| Formula | Space group | System | Theory | Remark | Result | measured |
|---|---|---|---|---|---|---|
| AuPtSbO<sub>6</sub> | C2/c, #15 | - | r2SCAN | - | volume 12.4 Å³/atom | - |
| Ba4Zr3O10 | I4/mmm | Ba on Zr's site, site 4e at 0 0 0.14, in the growth that favours it most | r2SCAN with HSE06 band edges | further charges may be stable | formation energy with Fermi level at valence band top (charge 0) 3.79 eV; formation energy with Fermi level at valence band top (charge -2) 7.42 eV | - |
| PtSr<sub>2</sub>Rb<sub>3</sub>O<sub>6</sub> | C2/m, #12 | - | r2SCAN shifted to the HSE06 gap | - | direct absorption at 589 nm 1.6 per μm | - |
| In2Te5 | C2/m | - | r2SCAN with spin–orbit coupling | The undoped crystal's own electrons and holes change the coefficient by 10 μV/K or more up to 10¹⁹ per cm³ at 900 K, and the second set's often at heavier doping and lower temperature too. Those values hang on the gap, and on giving electrons and holes the same relaxation time. r2SCAN usually makes a gap too narrow | undoped Seebeck coefficient (best conducting, 900 K) -61 μV/K | - |
| PdIrLa<sub>2</sub>Si<sub>4</sub> | Amm2, #38 | - | r2SCAN | - | field gradient Vzz (Ir) 3.40 ×10²¹ V/m²; field gradient's asymmetry (Ir) 0.65; quadrupole coupling size (Ir) 67.0 MHz; highest NQR line (Ir) 35.8 MHz | - |
| ZrNb2C2 | Immm | - | r2SCAN | - | energy above hull 19 meV/atom | - |
| GaZnCuSe<sub>3</sub> | Cm, #8 | N<sub>Se</sub> defect, site 2a at 0.16 0 0.42 | DD-RSH-CAM | - | transition level above valence band (0/-1) 0.44 eV; transition level below conduction band (0/-1) 1.28 eV | - |
| Pt<sub>2</sub>Mg<sub>5</sub> | Ibam, #72 | - | r2SCAN | - | field gradient Vzz (Pt) -8.53 ×10²¹ V/m²; field gradient's asymmetry (Pt) 0.15 | - |
| SrIr3Si2 | P6/mmm | - | r2SCAN | - | field gradient Vzz (Ir) 11.6 ×10²¹ V/m²; field gradient's asymmetry (Ir) 0.15 | - |
| α-GeTe | R3m | - | vdW-DF3-opt2 | - | isotropic shear modulus 27.9 GPa; isotropic Young's modulus 66.8 GPa; isotropic Poisson's ratio 0.199; elastic constant C11 94.2 GPa; elastic constant C12 17.5 GPa; elastic constant C13 21.5 GPa | shear modulus = 20 GPa (resonant ultrasound spectroscopy at room temperature), Young's modulus = 50.9 GPa (resonant ultrasound spectroscopy at room temperature), Poisson's ratio = 0.25 (rhombohedral, ceramic, 300 K, derived from ultrasonic sound velocities) |
| Y2ZnCrO6 | P-1 | - | r2SCAN with spin–orbit coupling | - | orbital moments (spins along [0.83 0.63 1], Cr) -0.039 μB; orbital moments (spins along [1 −0.17 0], Cr) -0.037 μB | - |
| PtCa<sub>2</sub>Ge<sub>2</sub>Si | Fmmm, #69 | - | r2SCAN | - | field gradient Vzz (Pt) 35.5 ×10²¹ V/m²; field gradient's asymmetry (Pt) 0.05; field gradient's asymmetry (Ge) 0.61 | - |
| SrAu2In2 | I4/mmm | 197Au Mössbauer spectrum | r2SCAN | - | quadrupole splitting (Au) -1.20 mm/s; field gradient Vzz (Au) -11.3 ×10²¹ V/m²; field gradient's asymmetry (Au) 0.00 | - |
| Sr2Au3In6 | P-62m | 197Au Mössbauer spectrum | r2SCAN | - | quadrupole splitting (Au) -1.19 mm/s; field gradient Vzz (Au) -10.0 ×10²¹ V/m²; field gradient's asymmetry (Au) 0.87 | - |
| Pt<sub>2</sub>Y<sub>2</sub>Ge | C2/c, #15 | - | r2SCAN | - | field gradient Vzz (Pt) 34.5 ×10²¹ V/m²; field gradient's asymmetry (Pt) 0.33 | - |
| MnOF<sub>2</sub> | P2<sub>1</sub>/c, #14 | - | HSE06 | - | sizes of the largest moments within atomic spheres (Mn) 3.99 μB; sizes of the largest moments within atomic spheres (O) 0.47 μB | - |
| Ti<sub>3</sub>La<sub>4</sub>O<sub>12</sub> | R-3, #148 | holes | r2SCAN with spin–orbit coupling | - | highest power factor over relaxation time (900 K) 28 ×10¹⁰ W/(m K² s) | - |
| Sr<sub>6</sub>CaHfB<sub>6</sub>O<sub>18</sub> | R-3, #148 | Nb<sub>Hf</sub> defect, in the growth that favours it most | r2SCAN with HSE06 band edges | further charges may be stable | formation energy with Fermi level in mid gap 0.05 eV | - |
| IrTa<sub>2</sub>Hf<sub>2</sub> | I4/mmm, #139 | 193Ir Mössbauer spectrum | r2SCAN | - | quadrupole splitting (Ir) -3.46 mm/s; field gradient Vzz (Ir) -22.5 ×10²¹ V/m²; field gradient's asymmetry (Ir) 0.00 | - |
| La6RhIrPt2 | R3 | 193Ir Mössbauer spectrum | r2SCAN | - | quadrupole splitting (Ir) -0.34 mm/s; field gradient Vzz (Ir) -2.19 ×10²¹ V/m²; field gradient's asymmetry (Ir) 0.00 | - |
| Pd<sub>3</sub>CaBa<sub>2</sub>O<sub>6</sub> | Fmmm, #69 | H<sub>i</sub> defect | r2SCAN with HSE06 band edges | further charges may be stable | transition level below conduction band (0/-1) 0.74 eV | - |
| BiAgCa<sub>2</sub>S<sub>4</sub> | Fmm2, #42 | V<sub>S</sub> defect, site 8d at 0.24 0 0.71 | DD-RSH-CAM | further charges may be stable | transition level above valence band (+2/0) 0.72 eV; transition level below conduction band (+2/0) 0.70 eV | - |
| Pb<sub>2</sub>NbO<sub>8</sub>Se<sub>2</sub>Cl | P2<sub>1</sub>, #4 | Nb<sub>Pb</sub> defect, site 2a at 0.31 0.45 0.52 | r2SCAN with HSE06 band edges | further charges may be stable | classical barrier to nonradiative capture (hole capture at charge +2) 0.55 eV | - |
| monoclinic double perovskite FeCoLa<sub>2</sub>O<sub>6</sub> | - | - | r2SCAN+U shifted to the HSE06 gap | - | refractive index at 589 nm (perpendicular to the ab plane) 2.46; refractive index at 589 nm (along b) 2.46; refractive index at 589 nm (along a) 2.49 | - |